{"compound": "HfTi₂VN₄", "space_group": "No. 156", "method": "MACE-MPA-0 (machine-learned potential)", "remark": "without LO-TO splitting", "ω_max(Γ) [cm^-1]": 622}
{"compound": "zinc-blende SiGe", "space_group": "No. 216", "system": "+1.5% uniaxial strain parallel to [110]", "experiment": "Si0.5Ge0.5 (diamond-type random alloy, Fd-3m): highest zone-centre phonon = 490 cm⁻¹ (film, 300 K, Raman scattering)", "method": "GFN1-xTB (tight binding)", "remark": "without LO-TO splitting", "ω_max(Γ) [cm^-1]": 333}
{"compound": "In₂GaAlSb₃As", "space_group": "No. 1", "system": "(001) biaxial strain, ε = +1%", "method": "DFT-PBEsol", "remark": "without LO-TO splitting", "ω_max(Γ) [cm^-1]": 320}
{"compound": "HgZn₄STe₄", "space_group": "No. 160", "method": "DFT-PBEsol", "remark": "without LO-TO splitting", "ω_max(Γ) [cm^-1]": 301}
{"compound": "C5N4", "space_group": "R3c", "system": "at 2 GPa", "method": "r2SCAN+D3(BJ)", "remark": "without LO-TO splitting", "ω_max(Γ) [cm^-1]": 2377}
{"compound": "Tl₃SO₄F", "space_group": "No. 215", "method": "DFT-r2SCAN", "remark": "without LO-TO splitting", "ω_max(Γ) [cm^-1]": 1014}
{"compound": "Ta₆NiPt₃", "space_group": "No. 38", "system": "(100) biaxial strain, ε = +0.75%", "method": "EAM (force field)", "remark": "without LO-TO splitting", "ω_max(Γ) [cm^-1]": 173}
{"compound": "BeZn3S4", "space_group": "P-43m", "method": "PET-OMat-S (machine-learned potential)", "remark": "without LO-TO splitting", "ω_max(Γ) [cm^-1]": 482}